| Compound | Space group | measured | Functional | Cell volume per atom [Å³/atom] |
|---|---|---|---|---|
| Co1 F6 Sn1 | R-3, #148 | volume = 13.65 Å³/atom (diffraction) | MACE-MPA-0 (machine-learned potential) | 14.9 |